DFT results

hexagonal cadmium telluride was studied in LDA, where its average volume per atom equals 33.6 Å³ per atom. Experiment gives CdTe (F-43m) a volume of 34.01 Å³/atom (diffraction).
Within PBEsol, LaHg2 (P6/mmm) is found to have a N(E) within ~0.2 eV of EF of 0.696 states/eV per atom, an average Fermi velocity of 5.545 10⁵ m/s, a polycrystalline shear modulus in the Voigt-Reuss-Hill approximation of 28.62 GPa, a Hill-averaged Young's modulus of 74.34 GPa, a C11 of 137.7 GPa and a C12 of 54.29 GPa.